NiPtCu2 in I4/mmm
functional: PW91
remark: doubtful
density of states within about 0.2 eV of the Fermi energy: 1.017 states/eV per atom

wurtzite indium nitride in #186, -1% axial strain in the [0001] direction
functional: DFT-PBEsol
arithmetic mean of the Voigt and Reuss shear moduli: 53.32 GPa
Hill-averaged Young's modulus: 141.6 GPa
elastic tensor component C$_{11}$: 216.4 GPa
elastic tensor component C$_{12}$: 109.4 GPa
elastic tensor component C$_{13}$: 92.62 GPa
elastic tensor component C$_{33}$: 214.7 GPa
experiment: InN (P63mc): C11 225 GPa (film, grazing-incidence inelastic x-ray scattering), C13 108 GPa (film, grazing-incidence inelastic x-ray scattering), C33 265 GPa (film, grazing-incidence inelastic x-ray scattering); unstrained InN (wurtzite, P63mc): C12 104 GPa (300 K)